| Crystal | Symmetry | Theory | Remark | Result | observed |
|---|---|---|---|---|---|
| MnFe3ScIn3O12 | Pmma, No. 51 | r²SCAN+U+rVV10 | - | highest magnetic moment on any atom 3.85 μ_B; saturation magnetization 0.00 T; ferromagnetic stabilization energy relative to the lowest competing magnetic order -190 meV per magnetic atom | - |
| CoSnWO6 | Pbcn, No. 60 | r²SCAN+U+rVV10 | the magnetic order is undecided | highest magnetic moment on any atom 2.58 μ_B; saturation magnetization 0.35 T; ferromagnetic stabilization energy relative to the lowest competing magnetic order 0.0 meV per magnetic atom | - |
| KAg2F6 | P4/m | DFT (r2SCAN) | - | highest magnetic moment on any atom 0.28 μ_B; saturation magnetization 0.00 T | - |
| CrVO4-type iron(III) phosphate | - | r²SCAN+U | - | highest magnetic moment on any atom 3.98 μ_B; saturation magnetization 0.00 T; ferromagnetic stabilization energy relative to the lowest competing magnetic order -23 meV per magnetic atom | FePO4 (Pnma): ordered moment = 4.15 μB (for Fe, at 2 K, by neutron diffraction, on a powder) |
| Pd2C | Cmcm, No. 63 | DFT (r2SCAN) | the magnetic order is undecided | highest magnetic moment on any atom 0.29 μ_B; saturation magnetization 0.15 T; absolute spin polarisation at the Fermi level 44 %; ferromagnetic stabilization energy relative to the lowest competing magnetic order 0.0 meV per magnetic atom | - |
| Ta2MnB4 | Immm, No. 71 | DFT (r2SCAN) | - | highest magnetic moment on any atom 3.16 μ_B; saturation magnetization 0.00 T; absolute spin polarisation at the Fermi level 0.00 %; ferromagnetic stabilization energy relative to the lowest competing magnetic order -20 meV per magnetic atom | - |
| MnTiTe2 | R-3m | r²SCAN+rVV10 | - | highest magnetic moment on any atom 4.39 μ_B; saturation magnetization 0.00 T; ferromagnetic stabilization energy relative to the lowest competing magnetic order -32 meV per magnetic atom | - |
| YSc2Ge | Cmcm, No. 63 | DFT (r2SCAN) | the magnetic order is undecided | highest magnetic moment on any atom 0.16 μ_B; saturation magnetization 0.10 T; absolute spin polarisation at the Fermi level 25 % | - |
| Mg2VSe4F | P2_1/m, No. 11 | r²SCAN+rVV10 | - | highest magnetic moment on any atom 1.84 μ_B; saturation magnetization 0.00 T; absolute spin polarisation at the Fermi level 0.00 %; ferromagnetic stabilization energy relative to the lowest competing magnetic order -30 meV per magnetic atom | - |
| Ti2Ni3Bi3 | P4/mmm, No. 123 | r²SCAN+rVV10 | the magnetic order is undecided | highest magnetic moment on any atom 0.72 μ_B; saturation magnetization 0.00 T; absolute spin polarisation at the Fermi level 0.00 %; ferromagnetic stabilization energy relative to the lowest competing magnetic order -2 meV per magnetic atom | - |
| Re2BrCl7 | P2/c | r²SCAN+rVV10 | - | highest magnetic moment on any atom 1.27 μ_B; saturation magnetization 0.00 T | - |
| Fe2ScF9 | P-3m1 | r²SCAN+U | - | highest magnetic moment on any atom 4.10 μ_B; saturation magnetization 0.00 T; ferromagnetic stabilization energy relative to the lowest competing magnetic order -85 meV per magnetic atom | - |
| Y2MnCo2Si5 | C2/c, No. 15 | DFT (r2SCAN) | - | highest magnetic moment on any atom 2.11 μ_B; saturation magnetization 0.14 T; absolute spin polarisation at the Fermi level 0.00 % | - |
| TiNbSn2 | P6_3/mmc, No. 194 | DFT (r2SCAN) | the magnetic order is undecided | highest magnetic moment on any atom 0.51 μ_B; saturation magnetization 0.00 T; absolute spin polarisation at the Fermi level 0.00 %; ferromagnetic stabilization energy relative to the lowest competing magnetic order -2 meV per magnetic atom | - |
| Ca3Sb | P4_2/n, No. 86 | DFT (r2SCAN) | the magnetic order is undecided | highest magnetic moment on any atom 0.03 μ_B; saturation magnetization 0.01 T; absolute spin polarisation at the Fermi level 11 % | - |
| Nb5Te8 | P2/m, No. 10 | r²SCAN+rVV10 | - | highest magnetic moment on any atom 1.10 μ_B; saturation magnetization 0.00 T; absolute spin polarisation at the Fermi level 0.00 %; ferromagnetic stabilization energy relative to the lowest competing magnetic order -18.7 meV per magnetic atom | - |
| Ba2MnAuTe2F3 | Cm, No. 8 | r²SCAN+rVV10 | - | highest magnetic moment on any atom 4.31 μ_B; saturation magnetization 0.00 T; absolute spin polarisation at the Fermi level 0.00 %; ferromagnetic stabilization energy relative to the lowest competing magnetic order -70.6 meV per magnetic atom | - |
| CrGa4Ge | Cm, No. 8 | DFT (r2SCAN) | - | highest magnetic moment on any atom 2.03 μ_B; saturation magnetization 0.00 T; absolute spin polarisation at the Fermi level 0.00 % | - |
| BaSrNi2O4 | I4/mmm | DFT (r2SCAN) | the magnetic order is undecided | highest magnetic moment on any atom 0.79 μ_B; saturation magnetization 0.18 T; absolute spin polarisation at the Fermi level 29 %; ferromagnetic stabilization energy relative to the lowest competing magnetic order 1 meV per magnetic atom | - |
| BiMnF6 | P-1 | r²SCAN+U+rVV10 | the magnetic order is undecided | highest magnetic moment on any atom 3.32 μ_B; saturation magnetization 0.45 T; ferromagnetic stabilization energy relative to the lowest competing magnetic order 0.0 meV per magnetic atom | - |
| Fe2ScSbS5 | P21 | r²SCAN+rVV10 | - | highest magnetic moment on any atom 3.40 μ_B; saturation magnetization 0.00 T; ferromagnetic stabilization energy relative to the lowest competing magnetic order -116 meV per magnetic atom | - |
| ZnMnO2 | P3m1, No. 156 | DFT (r2SCAN) | - | highest magnetic moment on any atom 3.87 μ_B; saturation magnetization 0.00 T; ferromagnetic stabilization energy relative to the lowest competing magnetic order -165 meV per magnetic atom | - |
| Mn2Pd | Cmcm, No. 63 | DFT (r2SCAN) | - | highest magnetic moment on any atom 3.90 μ_B; saturation magnetization 0.00 T; absolute spin polarisation at the Fermi level 0.00 %; ferromagnetic stabilization energy relative to the lowest competing magnetic order -225 meV per magnetic atom | - |
| YCu3CrTc3O12 | R-3 | r²SCAN+U | - | highest magnetic moment on any atom 2.35 μ_B; saturation magnetization 0.17 T; ferromagnetic stabilization energy relative to the lowest competing magnetic order -165 meV per magnetic atom | - |
| paramontroseite vanadium(IV) oxide | - | DFT (r2SCAN) | - | highest magnetic moment on any atom 0.85 μ_B; saturation magnetization 0.37 T; absolute spin polarisation at the Fermi level 100 %; ferromagnetic stabilization energy relative to the lowest competing magnetic order 14 meV per magnetic atom | - |
| Y3N | P6_322, No. 182 | DFT (r2SCAN) | - | highest magnetic moment on any atom 0.18 μ_B; saturation magnetization 0.27 T; absolute spin polarisation at the Fermi level 54 % | - |
| SrCrCoPdP3 | Pnnm, No. 58 | DFT (r2SCAN) | - | highest magnetic moment on any atom 2.39 μ_B; saturation magnetization 0.00 T; absolute spin polarisation at the Fermi level 0.00 % | - |
| CaMnGe | Pnma, No. 62 | DFT (r2SCAN) | - | highest magnetic moment on any atom 4.01 μ_B; saturation magnetization 0.00 T; ferromagnetic stabilization energy relative to the lowest competing magnetic order -230 meV per magnetic atom | CaMnGe (P4/nmm): ordered moment = 3.34 μB (powder, for Mn, neutron diffraction) |
| In2Tc2O7 | Fd-3m, No. 227 | DFT (r2SCAN) | - | highest magnetic moment on any atom 1.67 μ_B; saturation magnetization 0.00 T; ferromagnetic stabilization energy relative to the lowest competing magnetic order -17 meV per magnetic atom | - |
| HfRuTaO7 | P2_1/c, No. 14 | r²SCAN+rVV10 | - | highest magnetic moment on any atom 1.06 μ_B; saturation magnetization 0.00 T; ferromagnetic stabilization energy relative to the lowest competing magnetic order -147.6 meV per magnetic atom | - |
| CoC | R-3m | r²SCAN+rVV10 | the magnetic order is undecided | highest magnetic moment on any atom 1.94 μ_B; saturation magnetization 1.00 T; absolute spin polarisation at the Fermi level 39 %; ferromagnetic stabilization energy relative to the lowest competing magnetic order 0.0 meV per magnetic atom | - |
| CoPtGa2O6 | Pna2_1, No. 33 | r²SCAN+U | - | highest magnetic moment on any atom 2.54 μ_B; saturation magnetization 0.00 T; ferromagnetic stabilization energy relative to the lowest competing magnetic order -2 meV per magnetic atom | - |